{"formula": "VLiRb2O4", "sg": "Cmc2_1", "xc": "SCAN", "calculated maximum bandgap in the neighbourhood of the Fermi energy [eV]": 4.339, "calculated HOMO-LUMO gap [eV]": 4.339, "measured": "band gap = 3.8 eV (orthorhombic Cmc21, powder, UV-vis-NIR diffuse reflectance)"}